Formula; Symmetry; System; Functional; Remark; Result; experiment
chlorine azide; Cmc2_1, no. 36; under 2 GPa; rev-vdW-DF2; -; electron effective mass m* 1.28 m_e; -
Yb3Ag2HgGe3; Amm2, no. 38; -; MS-PBEl; -; average DOS within approximately ±0.4 eV of the Fermi level 0.482 states/eV per atom; -
CdSr2RhO5; Immm, no. 71; -; DFT (r2SCAN); -; atomic volume 14.2 Å3/atom; -
Be2Zn5S7; R3m, no. 160; biaxial ε∥ = +2%, (0001) plane; PBEsol+D4; -; electron effective mass m* 0.23 m_e; -
Ca2VO4; I4/mmm; on the lattice of Sr2VO4; DFT (r2SCAN); -; "average DOS within approximately ±0.2 eV of the Fermi level 0.265 states/eV per atom; spin polarization ratio near the Fermi energy 99.28 %; largest local magnetic moment (spin contribution) 1.011 μB"; -
Y2H2BrI3; P-6m2; P3m1 order with 15% unlike pairs; rev-vdW-DF2; -; formation energy per atom -1.55 eV per atom; -
ScAuHg; P4/mmm, no. 123; at the lattice parameters of ScAuAg; optB88-vdW; -; calculated band gap 0.00 eV; -
MoIrCu4; F-43m, no. 216; -; PET-OMAD-S (machine-learned potential); -; "polycrystalline shear modulus in the Voigt-Reuss-Hill approximation 86.63 GPa; isotropic Young's modulus in the Voigt–Reuss–Hill (VRH) scheme 230.1 GPa; elastic stiffness c11 350.1 GPa; elastic stiffness c12 159.4 GPa; elastic stiffness c44 81.26 GPa; ν (Hill average) 0.328"; -
C18H16N2O4; P-1, no. 2; biaxial ε∥ = -1%, (100) plane; rVV10; -; calculated band gap 2.46 eV; -
BaAlAsPO8; P3m1, no. 156; applied [1-100]–[0001] shear of +3.6%; AM05; -; calculated band gap 0.00 eV; -
iodine pentafluoride; Cmc2_1, no. 36; under 1 GPa; HSE06+D3; -; calculated band gap 6.39 eV; -
4H-zinc sulfide; -; -; Stillinger-Weber (force field); -; atomic volume 19.7 Å3/atom; volume = 19.81 Å³/atom (4-layer polytype, diffraction)
IrAg2Cu2Al5; Cm, no. 8; -; DFT (r2SCAN); -; average DOS within approximately ±0.2 eV of the Fermi level 0.263 states/eV per atom; -
Sr3MgZr4O12; P-42m, no. 111; -; SevenNet-l3i5 (machine-learned potential); -; atomic volume 13.9 Å3/atom; -
Ba4BiI5; Immm, no. 71; -; PET-OMat-S+D3(BJ) (machine-learned potential); -; formation energy per atom -1.82 eV per atom; -
Y3CoAl3Si2; P-62m, no. 189; -; hybrid DFT (HSE06); -; B0 102 GPa; -
PbSiCSn; Pmm2, no. 25; -; DFT-PBEsol; -; "optical reflectivity at a wavelength of 589 nm 62.42 %; n at 589 nm 3.466; optical extinction coefficient at a wavelength of 589 nm 4.117; n at 193 nm 1.209; optical extinction coefficient at a wavelength of 193 nm 1.954"; -
Hf4Pt2In5; P2/m, no. 10; -; MS0; -; average DOS within approximately ±0.4 eV of the Fermi level 0.463 states/eV per atom; -
In2NiAu3Sn3; P3m1, no. 156; -; PET-OMat-S (machine-learned potential); -; formation energy per atom -0.09 eV per atom; -
ZrPt4Au4; I4/mmm, no. 139; -; DFT (r2SCAN); -; atomic volume 16.7 Å3/atom; -
Ni2CuAl4; R-3m, no. 166; -; RPA@r2SCAN; -; formation energy per atom -0.23 eV per atom; -
BaCu2InS4; I-42m; -; vdW-DF3-opt1; -; average DOS within approximately ±0.2 eV of the Fermi level 0.385 states/eV per atom; -
NbHgI4; C2/m, no. 12; -; r2SCAN+D3(BJ); -; average of the 6 shortest interatomic distances from the Hg site 3.473 Å; -
NiAgCu6; Pmm2, no. 25; biaxial ε∥ = +2%, (010) plane; hybrid DFT (HSE06); -; atomic volume 12.9 Å3/atom; -
Co5Ni3Pt2; Amm2, no. 38; -; PET-OMat-S (machine-learned potential); -; atomic volume 12.0 Å3/atom; -
C5H8O3S2; P2_1/c, no. 14; under 2 GPa; DD-r2SCANH; -; calculated band gap 5.50 eV; -
Mn4CuAgGa2; Pm; on the lattice of V4CuAgGa2; DFT-PBEsol; doubtful; magnetic moment 0.44 μ_B/atom; -
BaSi2; P4332; +0.75% biaxial strain in the (001) plane; DFT (r2SCAN); -; atomic volume 25.7 Å3/atom; unstrained BaSi2 (P-3m1): volume = 25.20 Å³/atom (diffraction)
Hf2Ir3Ni4; C2/m, no. 12; -; DFT-PBEsol; -; atomic volume 14.3 Å3/atom; -
Cs2SrS2O8; R-3m, no. 166; -; MS0; -; electron effective mass m* 0.48 m_e; -
WSSe; P-3m1; -; PET-OMAD-S+D3(BJ) (machine-learned potential); -; atomic volume 17.7 Å3/atom; -
Lu2Ni2O7; Fd-3m, no. 227; -; DFT (r2SCAN); doubtful: two programs disagree under PBEsol; B0 219 GPa; -